[optB86b-vdW] UFe₂P₂ (P4/nmm): magnetic moment per atom = 0.05 μ_B/atom
[BEEF-vdW] MnFe3PdPt5 (Pmm2), on the lattice of MnFe3PdNi5: magnetic moment per atom = 1.19 μ_B/atom
[DFT-HSE06] Co₃Zn₂B₂ (Cmmm), spins ferromagnetic (remark: doubtful: the cell isn't fully relaxed): magnetic moment per atom = 0.55 μ_B/atom
[DFT-r2SCAN] MnAgCuAl (F-43m), +2% biaxial strain in the (001) plane: magnetic moment per atom = 0.99 μ_B/atom
[DFT-HSE06] ErCoC (P4₂/mmc), -0.8% uniaxial strain along [100]: magnetic moment per atom = 1.55 μ_B/atom
[WC] Nb2Fe3Ni (R-3m), spins parallel: magnetic moment per atom = 0.46 μ_B/atom
[DFT-HSE06] Fe6InGe (P4/mmm), +4.5% shear strain between [110] and [001] (remark: doubtful: it relaxed to a cell whose proportions differ from the given one's by over 8%): magnetic moment per atom = 2.22 μ_B/atom
[BEEF-vdW] VZrS₄ (I-4): magnetic moment per atom = 0.17 μ_B/atom
[SOGGA11] FeCoSi (P3m1): magnetic moment per atom = 0.90 μ_B/atom
[SOGGA] Fe₃Sn (P6₃/mmc), spins parallel: magnetic moment per atom = 1.63 μ_B/atom; vs experimental value: Fe3Sn (P63/mmc): saturation moment per atom = 1.7 μB (single crystal, 2 K, SQUID magnetometry)
[WC] Na₂LiMnH₆ (P-3m1): magnetic moment per atom = 0.20 μ_B/atom
[optB86b-vdW] Fe₄GaAl₅ (P4/mmm), spins ferromagnetic: magnetic moment per atom = 0.14 μ_B/atom
[DFT (LDA)] FeSe (P6₃/mmc): magnetic moment per atom = 0.90 μ_B/atom
[revTPSS] MnRh₂Al₄ (R-3m), on the lattice of MnCo2Al4: magnetic moment per atom = 0.42 μ_B/atom
[DFT-r2SCAN] MnSn₂TaO₈ (Cmmm): magnetic moment per atom = 0.33 μ_B/atom
[DFT-r2SCAN] LaFeO₃ (R-3c), spins up-up-down-down: magnetic moment per atom = 0.00 μ_B/atom; vs experimental value: LaFeO3 (orthorhombic perovskite, Pnma): saturation moment per atom = 0.0088 μB (single crystal, in a saturating field, weak ferromagnetic moment of canted antiferromagnet)